First-principles data

[vdW-DF-cx] rock-salt LuN: E_f = -2.00 eV per atom [experiment: formation enthalpy = -339 kJ/mol (rock salt)]
[MS2] orthorhombic CeTe3 (Cmcm): mean atomic volume = 31.2 Å^3/atom [experiment: CeTe3 (Ama2): volume = 31.13 Å³/atom (diffraction)]
[r2SCAN] monoclinic Pb7O7BBr3 (C2/c): mean atomic volume = 21.9 Å^3/atom [experiment: volume = 21.17 Å³/atom (293 K, diffraction)]
[r2SCAN] Cr2(SO4)3 (R-3): net spin moment = 0.35 μ_B/atom
[revTPSS] CsCl-type TmAu (Pm-3m): E_f = -0.84 eV per atom
[BEEF-vdW, with its ensemble's spread] alpha-Nb2C (Pnma): E_f = -0.50 eV per atom [experiment: Nb2C (phase not stated): formation enthalpy = -195 kJ/mol, or -0.6737 eV/atom (298 K)]
[BLYP] hexagonal P4O10: E_f = -1.90 eV per atom [experiment: formation enthalpy = -713.2 kcal/mol (hexagonal (H form), 298 K)]
[r2SCANh] sursassite Mn2Al3Si3O14H3 (remark: in its own antiferromagnetic order): net spin moment = 0.00 μ_B/atom
[HSE06] orthorhombic CuYb2BaO5 (Pnma): calculated direct band gap = 3.35 eV
[HSE06+D3] monoclinic WZnO4 (P2/c): E_f = -1.94 eV per atom [experiment: formation enthalpy = -1231 kJ/mol, or -2.126 eV/atom (298 K, Kubaschewski's thermochemical tables)]
[HSE06] Sm-211 (CuSm2BaO5), on the r2SCAN+rVV10 structure (remark: on the structure from r²SCAN+rVV10): high-frequency dielectric constant ε∞ = 4.33
[PBE+D3] hexagonal ReK2H9 (P-62m): unit cell dimension a = 9.410 Å, length of lattice vector c = 5.453 Å [experiment: a = 9.599, c = 5.549 Å (diffraction)]